DFT results

Within LDA, Y4PtAl3 (Pmm2, orthorhombic) (-4.5% biaxial strain parallel to (010)) is found to have an electronic DOS in a window of about ±0.2 eV centered on the Fermi energy of 0.877 states/eV per atom.

FeRhNi4 (Amm2) (+2% biaxial strain in the (001) plane) was studied in PBEsol, where its first-shell Fe bond distance (max.) equals 2.574 Å and its strain perpendicular to the (001) plane equals -1.636 %.

Ba2Ca2Cd2AsPBi2 (Cm, monoclinic) was studied in MACE-MPA-0+D3(BJ) (machine-learned potential), where its E_f equals -0.9 eV/atom.

Within PBEsol, Ti4Mo3 (Cm, monoclinic) (+1% biaxial strain parallel to (010)) is found to have a theoretical band-gap energy of 0.0 eV.

Within rev-vdW-DF2, NbI5 (P-1) (at 2 GPa) (remark: doubtful) is found to have a me* of 1.36 m_0.

Ni8Al (I4/mmm, tetragonal) (constrained to the Cr8Al lattice) was studied in PBEsol, where its theoretical band-gap energy equals 0.0 eV.

Au5LaS4 (P-1) was studied in HSE06, where its theoretical band-gap energy equals 1.6 eV.

BeCd6Se7 (R3, rhombohedral) was studied in PBEsol, where its hole effective mass mh* harmonically averaged over directions equals 0.197 m_0, its G_VRH equals 18.68 GPa, its VRH Young's modulus equals 50.39 GPa, its elastic tensor component C11 equals 84.87 GPa and its elastic tensor component C12 equals 42.62 GPa.

RbMoTeO6 (P312) was studied in HSE06, where its theoretical band-gap energy equals 0.0 eV.

Within AK13, AgC4P3 (Ima2, orthorhombic) (remark: doubtful: the gap is so narrow that the bands may be inverted) is found to have a hole effective mass mh* harmonically averaged over directions of 0.435 m_0.

Within MACE-MPA-0 (machine-learned potential), BaSrCrSnO6 (F-43m, cubic) (+1.5% biaxial strain parallel to (001)) is found to have an E_strain of 1.623 meV per atom and a mean biaxial stress (tension positive) of 1.975 GPa.

U2O2Te (I4/mmm, tetragonal) was studied in MACE-MPA-0 (machine-learned potential), where its atomic volume equals 19 Å^3/atom.

Cs2NaZnF6 (Fm-3m, cubic) (+0.5% biaxial strain parallel to (111)) was studied in PBEsol, where its E_strain equals 0.190 meV per atom and its mean biaxial stress (tension positive) equals 0.364 GPa.

Within r²SCAN, Ti2WMoCo8 (P3m1, trigonal) (remark: doubtful) is found to have an electronic DOS in a window of about ±0.4 eV centered on the Fermi energy of 1.083 states/eV per atom, a spin polarization around the Fermi energy of -32.51 % and a largest local spin magnetic moment μ_spin of 1.651 Bohr magnetons.

VAsSiO (Pmma, orthorhombic) (constrained to the CrAsSiO lattice) was studied in PBEsol, where its average nearest-neighbor distance equals 2.071 Å and its mean V-site bond distance (CN = 2) equals 2.057 Å.

C1b MnPtSn was studied in r²SCAN, where its electronic DOS in a window of about ±0.2 eV centered on the Fermi energy equals 0.538 states/eV per atom, its Fermi velocity averaged over the Fermi surface equals 6.818 10⁵ m/s, its spin polarization around the Fermi energy equals -23.88 %, its G_VRH equals 30.63 GPa, its VRH Young's modulus equals 84.41 GPa and its elastic tensor component C11 equals 150.7 GPa.

Ba3Mg2Cu2As4 (P-3m1, trigonal) was studied in PBEsol+D3 (remark: doubtful: the gap is so narrow that the bands may be crossed or inverted), where its theoretical minimum vertical band gap equals 0.386 eV.

Within PBEsol, Mg2TiNbIr2Zn2 (P-4m2, tetragonal) is found to have an E_f of -0.4 eV/atom.

Within HSE06, Pb4MgS5 (I4) is found to have an E_f of -0.7 eV/atom.

wurtzite ZnSe ([11-20] axis strained uniaxially by -3%) was studied in LDA, where its atomic volume equals 22 Å^3/atom. In the lab, unstrained ZnSe (P63mc) shows a volume of 22.39 Å³/atom (diffraction).

Within PBEsol, LiVSe2 (R3m, rhombohedral) (ε_biax = +1.5% in the (0001) plane, all other strains zero) is found to have a theoretical band-gap energy of 0.4 eV.

Within MACE-MPA-0 (machine-learned potential), LaCu2As2 (P-3m1) is found to have a frequency of the lowest Γ-point optical mode (negative values denote imaginary frequencies) of 52.81 cm^-1.

RbBeP (P63/mmc, hexagonal) was studied in MACE-MPA-0 (machine-learned potential), where its frequency of the lowest Γ-point optical mode (negative values denote imaginary frequencies) equals 53.53 cm^-1.

Within r²SCAN, Ca4MgCdP2As2 (Cm) is found to have an atomic volume of 25 Å^3/atom.